Crystal; Symmetry; System; Theory; Remark; Result; experiment
wurtzite aluminum arsenide; P6_3mc, No. 186; -2% biaxial strain in the (10-10) plane; GFN1-xTB (tight binding); -; volume 21.2 Å3/atom; unstrained AlAs (F-43m): volume = 22.67 Å³/atom (diffraction)
tetragonal PbTiO3; P4mm; -; r²SCAN; doubtful; electron effective mass 1.01 m0; -